First-principles data

compound	space group	case	theory	remark	result	lab value
rutile germanium dioxide	-	B substitutional on Ge (B(Ge)), doped with 12.5% boron	r2SCAN0	doubtful	theoretical largest energy gap near the Fermi level 2.785 eV	undoped GeO2 (rutile, P42/mnm): band gap = 4.68 eV (10 K, optical absorption)
Cu3PSe4	Pmn21	-	hybrid DFT (HSE06)	doubtful: the result may owe much to the strain of another method's geometry	theoretical largest energy gap near the Fermi level 1.070 eV; theoretical HOMO-LUMO gap 1.070 eV	band gap = 1.35 eV (optical band gap)
InMn2O6Ta	R3	S substitutional on O (S(O)) (site 1 of 2), sublattice concentration 1/24	AK13	-	theoretical largest energy gap near the Fermi level 2.038 eV; theoretical HOMO-LUMO gap 2.038 eV	-
HfO5Y2	C2/c	-	DFT (PBEsol)	-	theoretical largest energy gap near the Fermi level 4.537 eV; theoretical HOMO-LUMO gap 4.537 eV	-